First-principles data

Crystal; Space group; Theory; Result; expt.
CeRb2O3; C2/m; HSE; theoretical least direct gap 4.08 eV; -
LaNaK2Sb2; P-4m2; HSE; theoretical least direct gap 1.89 eV; -
alpha-SbO2; -; HSE; "theoretical least direct gap 3.38 eV; theoretical band gap with spin-orbit coupling 3.34 eV"; band gap = 3.26 eV (powder, UV-vis absorption at room temperature)
Sr2AsI; R-3m; r²SCAN; theoretical least direct gap 1.96 eV; -
PdK2S2; Immm; HSEsol; "theoretical least direct gap 2.83 eV; density 3.52 g/cm³; energy above competing phases -69 meV/atom"; -
Li2CrF6; P21/c; r2SCAN+U; theoretical least direct gap 1.14 eV; -
ordered Rb0.5Na0.5O; Pmmn; HSE; theoretical least direct gap 4.35 eV; -
Hg2GeTe4; I-42m; HSE; theoretical least direct gap 1.15 eV; Hg2GeTe4 (I-4): band gap = 0.4 eV (polycrystal, Goldsmid-Sharp estimate from the measured Seebeck maximum)
ilmenite-type MgGeO3; -; r2SCANh; "theoretical least direct gap 6.06 eV; density 5.01 g/cm³; energy above competing phases 9 meV/atom"; "density = 4.97 g/cm³ (ilmenite); MgGeO3 (Pbca): optical gap = 5.68 eV (polycrystal, 295 K, diffuse reflectance)"
BiLuCl6; P21/m; HSE; theoretical least direct gap 4.65 eV; -
Mn3TlO6; C2/m; HSE; theoretical least direct gap 2.06 eV; -
Lu2Cs3Br9; P-3m1; GGA-PBE; theoretical least direct gap 4.07 eV; -
ordered TiSe0.5S1.5; Cm; HSE; theoretical least direct gap 0.44 eV; -
CuCl-IV; -; HSE; theoretical least direct gap 2.23 eV; CuCl (F-43m): band gap = 3.31 eV
CsSbF6; R-3; PBE0; "theoretical least direct gap 8.96 eV; density 2.61 g/cm³"; -
InNaK2P2; Ibam; HSE; theoretical least direct gap 1.83 eV; -
Ru3Nb2Si2; R3m; r²SCAN; theoretical least direct gap 0.68 eV; -
Mg2B2O5; P-1; PBE0; "theoretical least direct gap 7.99 eV; density 2.91 g/cm³; energy above competing phases -11 meV/atom"; density = 2.92 g/cm³ (triclinic)
K4BaAs2; P-4m2; GGA-PBE; theoretical least direct gap 0.52 eV; -
half-Heusler TiIrSb; F-43m; HSE; theoretical least direct gap 2.54 eV; smallest direct gap = 2.4 eV (powder, diffuse reflectance)
Li4SiO4; P-421c; HSE; "theoretical least direct gap 7.15 eV; density 2.25 g/cm³; energy above competing phases 54 meV/atom"; Li4SiO4 (P21/m): density = 2.39 g/cm³ (298 K)
Hf2YbO4S; Cmcm; HSE; theoretical least direct gap 1.64 eV; -
PbF2; I4/mmm; r2SCANh; "theoretical least direct gap 4.36 eV; density 9.32 g/cm³; energy above competing phases 219 meV/atom"; "PbF2 (CaF2 type, Fm-3m): band gap = 5.0 eV (approximate); PbF2 (phase not stated): density = 8.37 g/cm³ (293 K)"
Ag3LaF12; R-3; r²SCAN; theoretical least direct gap 1.51 eV; -